| Compound | Symmetry | Case | Theory | Remark | Result | measured |
|---|---|---|---|---|---|---|
| cubic Na₆Te₂O₈FCl | Fm3̄m, no. 225 | - | PBEsol | - | wavenumber of the lowest-lying optical phonon at the Brillouin zone centre (negative if imaginary) 64.82 cm^-1 | - |
| trigonal Mg₂Cd₂HgTe₅ | P3m1, no. 156 | - | PBE | - | calculated band-gap energy 0.3 eV | - |
| rh-In₂O₃ | - | under biaxial strain of -1.6% in the (0001) plane | PBEsol | doubtful | one-third of the trace of the high-frequency dielectric tensor 4.955; mean long-wavelength refractive index 2.226 | unstrained In2O3 (Ia-3): electronic permittivity = 4.5, refractive index = 1.958 |
| TiO₂ (anatase) | - | under uniaxial strain of +1% in the [110] direction, other dimensions fixed | PBEsol | - | strain energy 1.106 meV atom⁻¹; uniaxial tensile stress (negative in compression) 3.082 GPa | - |
| monoclinic CsHSO₄ | P2₁/c, no. 14 | - | PBEsol | - | cell volume per atom 16 Å3/atom | volume = 16.34 Å³/atom (diffraction) |
| SnSb₂Te₄ | - | freestanding sheet, biaxial strain ε∥ = +1.2% | PBE | - | wavenumber of the lowest-lying optical phonon at the Brillouin zone centre (negative if imaginary) 29.74 cm^-1 | - |
| rhombohedral Pb₃Si | R3m, no. 160 | - | optB88-vdW | - | density of states within about 0.2 eV of the Fermi energy 0.271 states/eV per atom | - |
| orthorhombic ordered Sn₀.₅₆₂₅Si₀.₄₃₇₅ | Cmm2, no. 35 | under biaxial strain of +0.8% in the (001) plane | PBEsol | - | strain energy 0.922 meV atom⁻¹; average in-plane normal stress (+ tensile, − compressive) 0.744 GPa | - |